Computed values

In2Si2O7 in C2/m, No. 12 by vdW-DF-cx => volume 12.2 Å³ per atom [measured: volume = 11.89 Å³/atom (300 K, diffraction)]
Nb3Co in Pm-3n, on the lattice of Nb3Rh by DFT-LDA => density of states within about 0.2 eV of the Fermi level 0.916 states/eV per atom, largest spin moment on one atom 0.000 μB
LaGaOSe2 in Aem2, No. 39 by SevenNet-0+D3(BJ) (machine-learned potential) => lowest optical phonon at the zone centre (negative if imaginary) -104.1 cm⁻¹
Mg3ZnTe4 in P-43m by PET-OMat-S (machine-learned potential) => volume 33.3 Å³ per atom